Zn2GeSiN4 [Pc] by WC -> calculated band gap 2.6 eV
AuMgNa4 [I422], neutral missing Au atom, 24-site supercell, all Δμ = 0 relative to the elemental phases by GGA-PBEsol -> defect formation energy 1.3 eV
fluorite-type CoSi2 (111) [Fm-3m], 15.3 Å thick by MACE-MPA-0 (machine-learned potential) -> surface energy 1.5 J/m2
CdTeMoO6 [P-42_1m], ultrathin sheet, 2 ML by r2SCAN+rVV10 -> calculated band gap 3.4 eV; vs experimental value: bulk CdTeMoO6 (tetragonal, P-421m): band gap = 3.59 eV
TaSe2 [P6_3/mmc], ultrathin sheet, 1-layer by PBE+D3(BJ) -> work function 5.4 eV; vs experimental value: TaSe2 (P63/mmc): work function = 5.5 eV (film, 4 layers, in-situ ultraviolet photoemission)
Al4CoRu [R-3m], neutral missing Al atom (10-fold site), 24 atoms/cell by GGA-PBEsol -> density of states within about 0.4 eV of the Fermi level 0.508 states/eV per atom
TaW2 (10-10) [P-3m1], 11.8 Å thick by r²SCAN -> work function 4.2 eV
ZnCd3S2Se2 [P1], neutral missing Cd atom (next to 2 S and 2 Se), 32 atoms/cell by PBE+D3(BJ) (remark: doubtful: the moment doesn't fit the electron count, so bands are partly filled on this k-mesh) -> net spin moment of the cell 0.899 μB, largest spin moment on one atom 0.153 μB
Sr2CaPbO [P4/mmm] by PBE+D3(BJ) -> bulk modulus 48 GPa
PtTiSe4 [C2/m] by PBE+D3(BJ) -> calculated band gap 0.0 eV
Zn2SeTe [R3m], neutral Te-on-Se antisite, under +0.5% of biaxial strain in the (0001) plane ({111} on the underlying cubic axes), 28-atom cell by GGA-PBEsol -> mean outward shift of the defect site's first shell of neighbours 0.133 Å, largest shift of a host atom 0.149 Å
φ-AgIn2 [I4/mcm], neutral N interstitial, 24-atom cell by GGA-PBEsol -> density of states within about 0.4 eV of the Fermi level 0.391 states/eV per atom
MoSTe [P6_3mc], ultrathin sheet, 2 ML by r2SCAN+D3(BJ) -> mean distance to the nearest neighbour 2.519 Å, height between the outermost atoms 9.976 Å, mean spacing of the layers 6.622 Å
bcc Fe [Im-3m], (110) surface, 4.0 Å film by PW91 -> density of states within about 0.2 eV of the Fermi level 1.218 states/eV per atom, spin polarisation near the Fermi level -47.85 %, largest spin moment on one atom 2.520 μB
ZnCo (10-10) [P6/mmm], 15.5 Å thick by GGA-PBE -> surface energy 1.3 J/m2
trigonal Te, substitutional I impurity, site fraction 1/27 by GGA-PBEsol (remark: doubtful: the k-mesh, or the interpolation on it, may be too coarse) -> lattice constant a 4.440 Å, lattice constant c 5.801 Å, mean distance from the doped site to its 2 nearest neighbours 3.157 Å, change in volume per atom 0.688 %
SnGeSb4Te8 [C2/m], ultrathin sheet, 2 ML by HSE06@PBE -> electron affinity 4.1 eV
ZnScInO4 [R3m], neutral missing O atom (next to 3 In and 1 Zn), 28 atoms/cell by HSEsol -> calculated widest gap near the Fermi level 2.153 eV, calculated gap between filled and empty levels 2.153 eV
SnGeS4, ultrathin sheet by GGA-PBEsol -> electron affinity 5.5 eV
MgO by GGA-PBE -> lattice constant a 4.247 Å; vs experimental value: a = 4.2 Å (fcc)
WTa (100) [Cmmm], 11.1 Å thick by r²SCAN -> density of states within about 0.2 eV of the Fermi level 1.021 states/eV per atom
ThCr2Si2-type Co2LaP2 by GGA-PBE -> net moment 0.2 μB/atom; vs experimental value: saturation moment per atom = 0.16 μB
ZnCd2MgTe4 [P1] by PBE0@PBE -> calculated widest gap near the Fermi level 2.457 eV, calculated gap between filled and empty levels 2.457 eV
Sn3Si5 [Pm] by MACE-MPA-0 (machine-learned potential) -> bulk modulus 69 GPa